DFT (PBE) run on γ-silicon nitride finished: computed smallest direct gap = 3.425 eV [experiment: band gap 4.8 eV (cubic spinel, powder, soft X-ray absorption and emission spectroscopy)]
DFT (PBE) run on Zr₄SSe₇ (space group C2, #5) finished: mean electron mass = 1.01 electron masses
SevenNet-0 (machine-learned potential) run on InGaAlN3 (space group Cm), +1% uniaxial strain along [100] finished: energy relative to the unstrained cell = 0.821 meV/atom, uniaxial stress, positive in tension = 2.072 GPa
DFT (r2SCAN) run on LaCrTeO6 (space group P-31c) finished: energy of formation = -2.40 eV per atom
AM05 run on HfZr2N3 (space group P-6m2) finished: density of states within about 0.4 eV of the Fermi level = 0.248 states/eV per atom
DFT (r2SCAN) run on ScBP₂ (space group P3̄m1, #164), pressure: 5 GPa finished: change in volume = -4.143 %
DFT (PBE) run on anatase TiO2 (space group I41/amd) (remark: without LO-TO splitting) finished: top optical phonon = 602 cm⁻¹ [experiment: highest zone-centre phonon 639 cm⁻¹ (anatase, powder, Raman)]
rev-vdW-DF2 run on GeBiSbS₄ (space group R3m, #160), (0001) plane strained biaxially by +2%, remaining dimensions unchanged finished: energy relative to the unstrained cell = 6.516 meV/atom, mean in-plane stress, positive in tension = 2.230 GPa